[GGA-PBEsol] Al2ScPd3 in P4/mmm: in-plane ρ0 × λ (⊥ c) = 8.602 10⁻¹⁶ Ω m², ρλ product along [001] = 19.52 10⁻¹⁶ Ω m², νH = 0.363
[GGA-PBEsol] Mg6Ga3Si2Ge in C2: mass density = 3.481 g/cc, average distance from each atom to its closest neighbor = 2.593 angstrom, a = 8.846 angstrom, unit-cell edge length b = 9.612 angstrom, unit-cell edge length c = 5.654 angstrom, β (conventional cell) = 106.2 °
[PET-MAD-S 1.6 (machine-learned potential)] Be1 P4 Si2 Zn1 in I-4: softest optical mode frequency at q = 0 (negative if unstable) = 140.8 cm⁻¹, average lattice thermal conductivity at 300 K = 41.09 W/(m·K), κL perpendicular to c at 300 K = 42.95 W/(m·K), c-axis κ_lat at 300 K = 37.37 W/(m·K), mean phonon thermal conductivity κph at 300 K, excluding phonon-isotope scattering = 43.93 W/(m·K)
[PET-MAD-S 1.6 (machine-learned potential)] α-quartz GeO2 in P3121: average volume per atom = 13.7 Å3/atom [experiment: volume 13.54 Å³/atom (298 K, diffraction)]
[r2SCAN+D4] bismuth selenide Bi2Se3 in R-3c, lattice parameters set to Bi2S3 values (remark: doubtful): direction-averaged optical dielectric constant = 16.04, long-wavelength refractive index n∞ averaged over polarisation directions = 4.004 [experiment: unstrained Bi2Se3 (R-3m): electronic permittivity 29 (in the basal plane, 298 K, free-carrier (Drude) part separated, infrared reflectance oscillator fit)]
[GGA-PBEsol] Ca5Se4Te in I4/m: reciprocal of the direction-averaged inverse hole effective mass = 0.367 m_e, Voigt–Reuss–Hill shear modulus = 32.28 GPa, VRH Young's modulus = 79.42 GPa, elastic stiffness coefficient c11 = 104.1 GPa, elastic stiffness coefficient c12 = 26.05 GPa
[GW (G₀W₀@PBEsol)] potassium indium bromide K3InBr4 in I4/mmm, (001) in-plane biaxial strain of +3.6%: theoretical min. direct gap = 4.146 eV
[revM11] lanthanum indium copper oxide La3InCu4O8 in R-3m: theoretical band-gap energy = 8.41 eV
[LDA] Ge5 S1 Se3 Te1 in R3m, P = 6 GPa: average volume per atom = 19.9 Å3/atom
[r²SCAN] Ba-Hg-Ga-Al compound BaHgGa2Al in I-4m2: density of electronic states g(E) within roughly 0.2 eV on either side of the Fermi level = 0.293 states/eV per atom
[PET-OMAD-S+D3(BJ) (machine-learned potential)] C5 Si4 Sn1 in I-4 (remark: without LO-TO splitting): top zone-centre optical mode = 826 cm⁻¹
[HSE] Mg-Y-Au-Ga compound MgYAu2Ga2 in P-3m1: theoretical band-gap energy = 0.00 eV
[HSE] SrCuSn2Si in I4mm, on the lattice of SrPtSn2Si: density of electronic states g(E) within roughly 0.2 eV on either side of the Fermi level = 0.206 states/eV per atom
[GGA-PBEsol] lead tin sulfide Pb3SnS4 in R-3m, P = 2 GPa: average volume per atom = 24.4 Å3/atom
[EAM (force field)] Ti-Ag-Cu compound TiAgCu4 in F-43m, +3% shear deformation between [001] and [110] (remark: without LO-TO splitting): top zone-centre optical mode = 358 cm⁻¹
[MACE-MPA-0 (machine-learned potential)] La2Mn2O3Te2 in I4/mmm, -2.4% biaxial strain in the (100) plane: strain energy = 9.147 meV atom⁻¹, half-trace of the in-plane stress tensor (compression negative) = -3.063 GPa
[HISS] sodium silver thallium bromide Na2AgTlBr6 in R3: bulk modulus B = 23 GPa
[MACE-MPA-0 (machine-learned potential)] barium scandium zinc germanide BaScZn2Ge2 in P-3m1: formation enthalpy = -0.50 eV/atom
[MACE-MPA-0 (machine-learned potential)] Ti-Mo-Ir compound Ti3MoIr2 in Cmmm, (001) in-plane biaxial strain of -1%: average volume per atom = 15.0 Å3/atom
[LDA] InB2As2Sb in Imm2: density of electronic states g(E) within roughly 0.2 eV on either side of the Fermi level = 0.276 states/eV per atom
[SOGGA] As1 Cd3 Hg1 P3 Sb4 in Cm: average volume per atom = 22.6 Å3/atom
[HSE] inverse Heusler Fe2NiSi: formation enthalpy = -0.33 eV/atom
[MS-PBEl] Ta-W compound Ta5W in Cmmm: density of electronic states g(E) within roughly 0.2 eV on either side of the Fermi level = 1.117 states/eV per atom
[GGA-PBEsol] tin lead silicide Sn2PbSi in P-6m2, -2% axial strain in the [0001] direction: softest optical mode frequency at q = 0 (negative if unstable) = 15.97 cm⁻¹